DFT results

1. Nb3ZrN4 in No. 166, at 6 GPa: DFT (PBEsol) (remark: doubtful) density of electronic states g(E) within roughly 0.2 eV on either side of the Fermi level 0.445 states/eV per atom
2. InBSi in No. 194: DFT (PBE) density of electronic states g(E) within roughly 0.2 eV on either side of the Fermi level 0.236 states/eV per atom
3. RuHfPb2O6 in No. 225: DFT (PBEsol) density of electronic states g(E) within roughly 0.2 eV on either side of the Fermi level 0.303 states/eV per atom, spin polarization near E_F -76.91 %, maximum local spin moment 1.357 μ_B
4. columbium: DFT (PBE) density of electronic states g(E) within roughly 0.2 eV on either side of the Fermi level 1.550 states/eV per atom, mean Fermi speed 5.550 10⁵ m/s
5. SnCuO2 in P4mm: DFT-LDA density of electronic states g(E) within roughly 0.2 eV on either side of the Fermi level 0.448 states/eV per atom, mean Fermi speed 3.262 10⁵ m/s
6. TaTiSn2O6 in No. 25, under biaxial strain of -1% in the (001) plane: optB88-vdW density of electronic states g(E) within roughly 0.2 eV on either side of the Fermi level 0.370 states/eV per atom, strain energy E_s 3.525 meV/atom, average in-plane stress (σ_xx + σ_yy)/2 (tensile > 0) -1.353 GPa
7. Ni3RuSi4 in No. 6: DFT (PBE) density of electronic states g(E) within roughly 0.2 eV on either side of the Fermi level 0.215 states/eV per atom
8. Ir2W3Ti3 in No. 25, under biaxial strain of -2.4% in the (001) plane: r2SCAN meta-GGA density of electronic states g(E) within roughly 0.2 eV on either side of the Fermi level 0.563 states/eV per atom, strain energy E_s 33.75 meV/atom, average in-plane stress (σ_xx + σ_yy)/2 (tensile > 0) -14.94 GPa
9. SnSi3C2Ge2 in Pmm2, +2.4% biaxial strain in the (001) plane: GFN1-xTB (tight binding) density of electronic states g(E) within roughly 0.2 eV on either side of the Fermi level 0.138 states/eV per atom, strain energy E_s 8.637 meV/atom, average in-plane stress (σ_xx + σ_yy)/2 (tensile > 0) 3.279 GPa
10. NiCoRuSi6 in No. 156, at 10 GPa: r²SCAN+rVV10 density of electronic states g(E) within roughly 0.2 eV on either side of the Fermi level 0.299 states/eV per atom
11. α-zirconium monosilicide in No. 62, +1.5% (010) biaxial strain, out-of-plane dimension fixed: DFT (PBE) density of electronic states g(E) within roughly 0.2 eV on either side of the Fermi level 0.284 states/eV per atom, strain energy E_s 8.061 meV/atom, average in-plane stress (σ_xx + σ_yy)/2 (tensile > 0) 4.693 GPa
12. Al4NbTi in No. 38: r2SCAN meta-GGA density of electronic states g(E) within roughly 0.2 eV on either side of the Fermi level 0.570 states/eV per atom
13. AuPt in No. 187, +2.25% (0001) biaxial strain, out-of-plane dimension fixed: DFT (PBEsol) (remark: doubtful) density of electronic states g(E) within roughly 0.2 eV on either side of the Fermi level 0.571 states/eV per atom
14. Ga6EuNa in No. 123: DFT (PBE) (remark: doubtful) density of electronic states g(E) within roughly 0.2 eV on either side of the Fermi level 0.560 states/eV per atom, spin polarization near E_F 23.04 %
15. VTi3HfN5 in No. 8, under biaxial strain of +2% in the (100) plane: DFT (PBE) density of electronic states g(E) within roughly 0.2 eV on either side of the Fermi level 0.408 states/eV per atom, strain energy E_s 12.12 meV/atom, average in-plane stress (σ_xx + σ_yy)/2 (tensile > 0) 9.789 GPa
16. Mn3ZnTe4 in No. 164: DFT (PBEsol) density of electronic states g(E) within roughly 0.2 eV on either side of the Fermi level 0.671 states/eV per atom, spin polarization near E_F -29.33 %, maximum local spin moment 3.507 μ_B
17. Mn2Cu2AsP in No. 99: PW91 (remark: not the ground state) density of electronic states g(E) within roughly 0.2 eV on either side of the Fermi level 0.632 states/eV per atom, spin polarization near E_F -16.58 %, maximum local spin moment 2.440 μ_B
18. CdSnS2 in No. 123: DFT (PBE) density of electronic states g(E) within roughly 0.2 eV on either side of the Fermi level 0.172 states/eV per atom, mean Fermi speed 7.196 10⁵ m/s, Hill shear modulus 29.55 GPa, Young's modulus (Voigt–Reuss–Hill average) 76.15 GPa, C11 97.09 GPa, C12 53.01 GPa
19. PdTi2TaSi4 in No. 47, at 5 GPa: DFT (PBEsol) density of electronic states g(E) within roughly 0.2 eV on either side of the Fermi level 0.677 states/eV per atom
20. TiPt2Se6 in P-3m1, -1.2% uniaxial strain along [1-100]: GFN1-xTB (tight binding) density of electronic states g(E) within roughly 0.2 eV on either side of the Fermi level 1.033 states/eV per atom, strain energy E_s -8.092 meV/atom, stress along the uniaxial loading direction (positive for tension) -3.156 GPa
21. bcc Fe in Im-3m: r2SCAN meta-GGA density of electronic states g(E) within roughly 0.2 eV on either side of the Fermi level 0.737 states/eV per atom, mean Fermi speed 4.565 10⁵ m/s, spin polarization near E_F -66.38 %, Hill shear modulus 68.89 GPa, Young's modulus (Voigt–Reuss–Hill average) 182.7 GPa, C11 221.3 GPa; vs experiment: shear modulus = 82 GPa (α bcc), Young's modulus = 205 GPa (polycrystal, mean of compiled measurements), C11 = 237 GPa (α, single crystal)
22. delta2-molybdenum mononitride: DFT-LDA density of electronic states g(E) within roughly 0.2 eV on either side of the Fermi level 0.452 states/eV per atom, mean Fermi speed 7.121 10⁵ m/s
23. VPBr, free-standing 2D crystal, -1% equibiaxial in-plane strain: r2SCAN meta-GGA density of electronic states g(E) within roughly 0.2 eV on either side of the Fermi level 0.576 states/eV per atom, maximum local spin moment 0.487 μ_B
24. L10 CuNi in No. 123: DFT (PBEsol) (remark: doubtful: the average over energy may be far from the value at the Fermi level itself, and can even change the other way) density of electronic states g(E) within roughly 0.2 eV on either side of the Fermi level 1.422 states/eV per atom
25. PtAg3 in No. 221, under biaxial strain of +0.75% in the (001) plane: DFT (PBE) density of electronic states g(E) within roughly 0.2 eV on either side of the Fermi level 0.285 states/eV per atom, mean Fermi speed 8.512 10⁵ m/s
26. ZrTa2Si6 in No. 21: TPSS density of electronic states g(E) within roughly 0.2 eV on either side of the Fermi level 0.214 states/eV per atom
27. InGe in No. 216: r2SCAN meta-GGA density of electronic states g(E) within roughly 0.2 eV on either side of the Fermi level 0.662 states/eV per atom, mean Fermi speed 7.096 10⁵ m/s, C11 43.40 GPa, C12 47.24 GPa, C44 0.50 GPa
28. Pb3Ba in No. 221: DFT-LDA (remark: doubtful) density of electronic states g(E) within roughly 0.2 eV on either side of the Fermi level 0.291 states/eV per atom, mean Fermi speed 4.753 10⁵ m/s
29. Ni2Zr2Ge3Si in No. 6, [100]–[010] shear strain: +3.6%: PW91 density of electronic states g(E) within roughly 0.2 eV on either side of the Fermi level 0.313 states/eV per atom
30. Mn2SSe in No. 156, under biaxial strain of +1.6% in the (10-10) plane: WC (remark: not the ground state; doubtful) density of electronic states g(E) within roughly 0.2 eV on either side of the Fermi level 0.373 states/eV per atom, spin polarization near E_F -38.84 %
31. MgAl2CGe in P3m1: WC density of electronic states g(E) within roughly 0.2 eV on either side of the Fermi level 0.204 states/eV per atom
32. NiGe in F-43m: DFT (PBEsol) density of electronic states g(E) within roughly 0.2 eV on either side of the Fermi level 0.525 states/eV per atom, mean Fermi speed 7.859 10⁵ m/s, ΔE relative to Pnma 683.5 meV/atom